CaHf2ZrN4 (P2/m) was studied in r²SCAN, where its magnetic moment equals 0.00 μB/atom.

Within r²SCAN, RbY2AsS2 (P-3m1) is found to have an atomic volume of 26.6 Å³ per atom.

Within r2SCAN+rVV10, BiSb3Te3 (R-3m) is found to have a bulk modulus K of 34 GPa.

Ag4Ir6O19 (I23) was studied in r²SCAN (remark: the magnetic order is undecided), where its magnetic moment equals 0.00 μB/atom.

Experiment gives Cd (P63/mmc) a volume of 21.59 Å³/atom (diffraction). Within r²SCAN, hcp Cd (P63/mmc) (nonmagnetic calculation) is found to have an atomic volume of 22.1 Å³ per atom.

In the lab, SnSe (orthorhombic, Pnma) shows a smallest direct gap of 1.2 eV (300 K). Within QSGW, β-SnSe is found to have a minimum vertical gap Eg,dir in qsGW of 0.98 eV.

Within r2SCAN+rVV10 (on a learned potential's structures, which DFT didn't relax again where its forces were small, with any size correction from that potential's own relaxations), K2PtO2 (I4/mmm) (ion: Cu, by: interstitial, directions: 1) (remark: here with no correction for the supercell's size) is found to have a migration energy Em of Cu_i along the easiest route of 0.63 eV.

BSCl (Pnma) was studied in optB86b-vdW, where its E_form equals -0.76 eV atom⁻¹.

Within r²SCAN, SrLaSnSbO7 (Imma) is found to have an E_form of -2.59 eV atom⁻¹.

A (013) slab of Ni5Be6 (Immm) (nonmagnetic calculation) was studied in r²SCAN, where its surface formation energy equals 2.52 J/m^2.

Cs2Ba4Sc20Hf2Ge6N17 (I4/mmm) was studied in r²SCAN, where its G-modulus equals 43 GPa and its Young's modulus equals 101 GPa.

Within r2SCAN+rVV10, Tl2S3 (R-3m) is found to have an E_form of -0.14 eV atom⁻¹.

A neutral nickel vacancy defect in NiPdSi2 (P21/m) (Ni-rich conditions) was studied in r²SCAN, where its formation enthalpy equals 1.79 eV.

Ba6Fe7O16Cl (I-42d) was studied in r2SCAN+U+rVV10, where its magnetic moment equals 0.17 μB/atom.

NaCa3CoO6 (C2/c) was studied in r²SCAN, where its magnetic moment equals 0.18 μB/atom.

The (001) surface of Sr2NiO4 (I4/mmm) was studied in r²SCAN, where its work function equals 3.75 eV.

Within r²SCAN, CaRhO3 (Pbam) is found to have an E_form of -1.81 eV atom⁻¹.

Heusler ScCu2In (face: (1 0 0)) was studied in r2SCAN, with faces that a learned potential relaxed and DFT didn't, where its E_f (5 nm NP, from slabs relaxed by MLIP, not DFT) equals -0.143 eV atom⁻¹.

Ge3SeS2 (Pnma) was studied in r2SCAN+rVV10, where its mean surface energy of the equilibrium morphology equals 0.35 J/m^2, its percentage of total facet area from the dominant form in the equilibrium morphology equals 31 %, its flatness of the Wulff polyhedron equals 1.14, its Wulff shape elongation equals 1.06, its sphericity (Wulff construction) equals 0.90 and its formation energy of a 5 nm nanoparticle equals -0.194 eV atom⁻¹.

Within r²SCAN, LaYTiO5 (P21/m) is found to have a volumetric mass density of 5.12 g/cc, an E_compound − E_competing phases of 12 meV per atom and a cohesive energy Ec of 7.07 eV atom⁻¹.

A (100) slab of TaVO4 (I41md) was studied in r2SCAN+rVV10, where its IP equals 5.21 eV.

Y3IrPd3 (R-3) was studied in r²SCAN, where its magnetic moment equals 0.00 μB/atom.

AgCu2VTe4 (P-42m) was studied in r2SCAN+rVV10, where its magnetic moment equals 0.00 μB/atom.

Within G0W0 from r2SCAN (with r2SCAN's spin-orbit coupling added), Mg2Au3TaO6 (C2/m) is found to have a minimum vertical band gap from one-shot GW with spin-orbit coupling of 2.19 eV and a calculated energy difference between the lowest direct and fundamental quasiparticle gaps (G₀W₀ including spin–orbit coupling) of 0.19 eV.

Within HSEsol, Ti2SnO6 (P-31m) is found to have a calculated VBM–CBM gap of 3.55 eV.

A (311) slab of Ru2RhGe3 (P212121) was studied in r²SCAN, where its surface formation energy equals 1.54 J/m^2.

Within r2SCAN+rVV10, TlBaCaY(C2O4)4·8H2O (I-4) is found to have a volumetric mass density of 2.75 g/cc and a cohesive energy Ec of 4.94 eV atom⁻¹.

Within HSE06+D3, Bi6Cu2ThO8I2Cl6 (I4/mmm) is found to have a calculated minimum direct energy gap of 1.07 eV, a calculated fundamental gap including spin–orbit effects of 0.39 eV, a volumetric mass density of 7.88 g/cc and an E_compound − E_competing phases of 24 meV per atom.

Ca2PbF6 (P-3m1) was studied in r2SCAN+rVV10, where its magnetic moment equals 0.00 μB/atom.

ZnSc3InGa4TiO15 (C2/m) was studied in r²SCAN, where its magnetic moment equals 0.00 μB/atom.

LiGaGeSe4 (I-4) was studied in derived from HSE06, and from the study of doping limits (r2SCAN+rVV10, against HSE06's band edges), where its separation of the n-type and p-type Fermi-level pinning energies equals 1.14 eV.

A (0001) slab of LiReN2 (P63/mmc) was studied in r²SCAN, where its surface formation energy equals 1.20 J/m^2.